Calculated properties

Crystal  Symmetry  Case  Theory  Remark  Theoretical band gap [eV]  experiment
SiN2  Pa-3, no. 205  -  M05  -  7.3  -
GaAlSb2  Pmm2  -  hybrid DFT (HSE06)  -  1.3  -
ScInN2  Pmmn, no. 59  -  revPBE0+SOC  -  3.6  -
post-perovskite magnesium metagermanate  -  uniaxial [010] strain of +0.75%  DFT (PBEsol)  -  2.7  unstrained MgGeO3 (Pbca): optical gap 5.68 eV (polycrystal, 295 K, diffuse reflectance)
Lu2C3N6  R-3c  on the lattice of Sc2C3N6  MS-PBEl  doubtful: the cell isn't fully relaxed  4.3  -
hcp aluminum  -  uniaxial [0001] strain of +0.8%  DFT (r2SCAN)  -  0.0  unstrained Al (Fm-3m): band gap 0 eV (a metal, no gap)
Bi4Te3  R-3m  -  HSE06+D3(BJ)  -  0.0  -
Al2SeS  R3m  on the lattice of Ga2SeS  GAM  -  1.5  -
Ga4AlP5  I-4m2, no. 119  -  r²SCAN+rVV10  -  1.8  -
HgBr  I4/mmm  on the lattice of HgCl  M06-SX  -  3.0  -
YInSe2  R3m  -  DSH+SOC  -  1.2  -
Ti2Sn  P6_3/mmc, no. 194  -  LDA+SOC  -  0.0  -